At the HSE06+D3 level, a neutral S vacancy in InAsS3 (space group Cmc21) (S-rich) shows a defect formation energy of 2.12 eV.

According to RPBE, the (20-1) face of La2AlGe2 (space group No. 15) (remark: on (20−1), next to Al, Ge and La) has an energy of N2's fragments side by side in RPBE of -1.22 eV.

According to r2SCAN+rVV10, Pt5ZnAl2 (space group Cmmm) has a density of 15.85 g/cm³, an energy above competing phases of 3 meV/atom, a cohesive energy of 5.80 eV/atom and a states at Fermi level of 0.14 per eV per atom.

According to RPA, on RPBE's structures, the (11-20) surface of LiNi3Ga4 (space group R-3m) (sites: 1) has an adsorption energy of H in the RPA of -0.13 eV.

According to HSE06, La2O2Te (lanthanum oxytelluride) (space group No. 139) has a computed band gap of 2.80 eV.

At the r2SCAN level, Sr2Ni9Sb (space group No. 65) shows a shear modulus of 56 GPa and a Young's modulus of 145 GPa.

At the HSE06 level, BaAl2Se4 (space group No. 66) shows a computed band gap of 4.03 eV.

According to r2SCAN+rVV10, Sc10Se19 (space group No. 86) has a net moment of 0.00 μB/atom.

At the DD-r2SCANH with spin-orbit coupling level, Sr2VO4Br (space group No. 57) shows an excess of the least direct gap over the band gap by DD-r2SCANH of 0.02 eV.

At the a Pourbaix diagram (r2SCAN, with tabulated energies of ions and oxides) level, HoMgNi (space group No. 189) (pH: 7) shows a driving force to decompose in water at pH 7 and 1.23 V of 6.03 eV per atom, a share of its atoms other than O and H that dissolve or leave as gas at pH 7 and 1.23 V of 100 % and a volume of the solids with oxygen that it turns into at pH 7 and 1.23 V, over its own of 0.0.

At the r2SCAN level, the (213) face of PdAu (space group No. 141) shows a surface energy of 1.46 J/m2.

At the r2SCAN+rVV10 level, CdAl4P4Se (space group No. 160) shows a density of 3.24 g/cm³, an energy above competing phases of 29 meV/atom and a cohesive energy of 4.02 eV/atom.

According to band alignment in G0W0 (on r2SCAN's bands), the (001) face of SrSnO2 (space group No. 59) has an ionisation energy by G0W0 at the most stable face of 6.36 eV and an electron affinity by G0W0 of 3.93 eV.

According to r2SCAN, Y6CoBi2 (space group No. 189) has a mean energy of a set of vacancies of 1.49 eV.

According to r2SCAN, Cu2TiGa (space group No. 225) has a net moment of 0.00 μB/atom.

According to HSE06, NaBaAlH6 (space group No. 216) has a computed band gap of 3.80 eV.